Task: estimate the hybrid DFT (HSE06) result for ZnSiF6 in Fm-3m.
Answer: theoretical energy band gap 8.26 eV

Task: estimate the DFT-PBEsol result for TiRh4Zn2Ge in P4/mmm.
Answer: volume per atom 13.4 Å3/atom

Q: What does Tersoff (force field) give for wurtzite GaN in P63mc (+3% biaxial strain in the (10-10) plane)?
A: The volume per atom is 11.8 Å3/atom.
As measured, unstrained GaN (P63mc) has a volume of 11.52 Å³/atom (diffraction).

Q: What does ωB97X give for BeZn3S4 in R3m (remark: doubtful: it includes the strain energy of another functional's geometry)?
A: The relative energy E_rel (reference: P-43m structure) is -275.2 meV per atom.